We ran vdW-DF-cx on WSSe [P-6m2, #187] and found that its calculated electronic band gap is 0.84 eV. Measurements on WSSe (P3m1) find an optical gap of 1.89 eV (film, 1 layer, 4 K, reflectance contrast and photoluminescence).